## ZnZrO3 (space group R-3)
SevenNet-0 (machine-learned potential) results
stiffness matrix element C44: 23.11 GPa
νH: 0.411
polycrystalline longitudinal sound velocity: 5.835 km/s
transverse elastic wave velocity in the polycrystal: 2.268 km/s
θD from the mean sound velocity: 333.1 K

## BaMgO2 (space group P4/nmm)
HSE06 results
E_f: -2.69 eV per atom

## HfZrTiS6 (space group P312), on the lattice of HfZrTiSe6
HSE06+D3(BJ) results
theoretical lowest direct bandgap: 1.980 eV

## LiO2Cl (space group Cmcm)
r²SCAN+D3(BJ) results
cell volume per atom: 13.5 Å^3/atom
lab value: LiO2Cl (P42/ncm): volume 14.35 Å³/atom (293 K, diffraction)

## ordered Pd2Ge0.5Si0.5 (space group P4mm), on the lattice of Ni4GeSi
HSE06 results
theoretical bandgap: 0.00 eV

## Ga6AsSb5 (space group Pmm2)
HSE06 results
theoretical bandgap: 0.70 eV

## Au2NiIn (space group I4/mmm), on the lattice of Au2AgIn
optB88-vdW results
electronic density of states near the Fermi level (within about 0.2 eV): 0.605 states/eV per atom
average vF: 6.790 10⁵ m/s
maximum local spin moment: 0.000 μ_B

## RuIn2 (space group P4/mmm)
HSE06 results
remark: without LO-TO splitting
highest phonon wavenumber at q = 0 (without LO–TO splitting): 227 cm-1

## LuCo2Ge2 (space group I4/mmm)
r²SCAN results
min. optical phonon freq. at Γ (imag. as negative): 104.3 cm-1

## Sr2PdPtSn6 (space group Amm2)
r²SCAN results
theoretical bandgap: 0.00 eV

## Sc3Ga4Si2 (space group P-62m)
PET-MAD-S 1.6 (machine-learned potential) results
E_f: -0.54 eV per atom

## HfMoNiSi2 (space group I-4m2)
PBEsol results
E_f: -0.47 eV per atom